Computed values

Task: estimate the r2SCAN result for RuSc2PbO6 (space group R3, no. 146) (+2% biaxial strain parallel to (0001)).
Answer: net magnetization 0.2 μ_B/atom

Q: What does PBEsol give for PtIrBa2O6 (space group Fm-3m, no. 225) (remark: not the ground state)?
A: The net magnetization is 0.2 μ_B/atom.

Task: estimate the PBEsol+SOC result for Gd3ScN (space group Pm-3m).
Answer: net magnetization 4.4 μ_B/atom

Q: What does PBEsol give for Cr4MnCoSe8 (space group F-43m, no. 216) (remark: not the ground state)?
A: The net magnetization is 1.3 μ_B/atom.

Experiment gives AlNiCoMn (alloy, Pm-3m) a saturation moment per atom of 1.17 μB (0 K, VSM at 1.5 T).
Task: estimate the HSE06 result for AlNiCoMn (space group F-43m, no. 216).
Answer: net magnetization 1.3 μ_B/atom

Task: estimate the HSE06 result for AuAgTi (space group I4mm, no. 107).
Answer: net magnetization 0.3 μ_B/atom

Q: What does PBEsol give for double perovskite HoBa2SbO6 (-3% biaxial strain parallel to (001)) (remark: not the ground state)?
A: The net magnetization is 0.4 μ_B/atom.

Q: What does HSE06 give for BiOsBa2O6 (space group R-3, no. 148) (at 3 GPa) (remark: not the ground state)?
A: The net magnetization is 0.3 μ_B/atom.

Task: estimate the BLYP result for BaOsAsO6 (space group P312) (remark: not the ground state).
Answer: net magnetization 0.1 μ_B/atom

Q: What does mBEEF give for MoBr3 (space group R-3c, no. 167) (remark: not the ground state)?
A: The net magnetization is 0.8 μ_B/atom.

Task: estimate the rSCAN result for Al2NiCo (space group P4/mmm, no. 123) (lattice fixed to that of CoNiZn2).
Answer: net magnetization 0.2 μ_B/atom

Q: What does HSE06 give for FeMnYSi2 (space group I-4m2, no. 119)?
A: The net magnetization is 1.3 μ_B/atom.

Task: estimate the OFR2 result for VHfO4 (space group I4_1md, no. 109).
Answer: net magnetization 0.2 μ_B/atom

Experiment gives CrTe (P63/mmc) a saturation moment per atom of 1.2 μB.
Q: What does r2SCAN+rVV10 give for NiAs-type CrTe?
A: The net magnetization is 2.0 μ_B/atom.

Q: What does PBEsol+SOC give for AuPrGe (space group P6_3mc, no. 186)?
A: The net magnetization is 0.7 μ_B/atom.

Task: estimate the AM05 result for ordered Mn3In0.5Ga0.5C (space group Fm-3m, no. 225) (uniaxial strain ε = -2% along [001]).
Answer: net magnetization 1.4 μ_B/atom

Task: estimate the HISS result for MgCoGa (space group I4mm) (on the lattice of MgRuGa).
Answer: net magnetization 0.6 μ_B/atom

Task: estimate the r2SCAN result for ordered EuCuSi0.5Ge0.5 (space group P-6m2, no. 187) (lattice fixed to that of Ca2Cu2SiGe) (remark: doubtful: it relaxed to a cell whose proportions differ from the given one's by over 8%).
Answer: net magnetization 2.2 μ_B/atom

Task: estimate the vdW-DF-cx result for RhFeZr2 (space group Cmmm, no. 65).
Answer: net magnetization 0.2 μ_B/atom

When AlCu2Mn (Fm-3m) is measured, the saturation moment per atom is 1.02 μB (printed as average moment per Mn atom).
Task: estimate the TPSS result for AlCu2Mn Heusler alloy.
Answer: net magnetization 0.9 μ_B/atom

Q: What does PBEsol+SOC give for CuMoFr2I6 (space group Fm-3m, no. 225) (remark: not the ground state)?
A: The net magnetization is 0.3 μ_B/atom.

Task: estimate the LDA result for 2H-VTe2 (space group P6_3/mmc, no. 194).
Answer: net magnetization 0.2 μ_B/atom

Q: What does r2SCAN+rVV10 give for Ni4PdCo (space group Cmmm, no. 65) (+0.75% biaxial strain parallel to (001))?
A: The net magnetization is 0.9 μ_B/atom.

Q: What does PBEsol give for CuBeF4 (space group P2_1/c, no. 14)?
A: The net magnetization is 0.2 μ_B/atom.